* EuPt4In2Al2 (P63/mmc): PBE+U formation energy -0.71 eV atom⁻¹
* LaLuAl2O6 (Imm2, no. 44): DFT-PBEsol V/N 10.4 Å3/atom
* Zr4CN3 (R-3m, no. 166), -2.4% isotropic strain within the (0001) plane: DFT-PBEsol V/N 11.7 Å3/atom
* MgGeN2 (P3m1, no. 156): DFT-PBE (remark: doubtful: the gap is so narrow that the bands may be crossed or inverted) theoretical bandgap 0.11 eV [experiment: MgGeN2 (Pna21): band gap = 4.28 eV (film, optical transmittance)]
* AuAg3In3Ga (Amm2, no. 38): PET-OMat-S (machine-learned potential) formation energy -0.04 eV atom⁻¹
* Li2HgSn (F-43m, no. 216): DFT-PBEsol theoretical density 7.300 g cm⁻³, mean nearest-neighbour (NN) spacing 2.909 angstrom, lattice parameter a 6.718 angstrom, average Li-site bond length (8 nearest neighbors) 2.909 angstrom
* Pt2Co2GeSi3 (Pm, no. 6): revPBE formation energy -0.46 eV atom⁻¹
* PtS2 (P-3m1, no. 164), +1.6% strain applied along the [1-100] axis: r2SCAN+rVV10 (remark: doubtful: it relaxed to a cell whose proportions differ from the given one's by over 8%) theoretical direct gap E_g,dir 1.091 eV